At the DFT-PBE level, LaTaO4 (space group Cmc21) (+0.5% biaxial strain in the (001) plane) shows a volume of 14.0 Å³ per atom. Experimentally, unstrained LaTaO4 (Cmc21) has a volume of 13.61 Å³/atom (diffraction).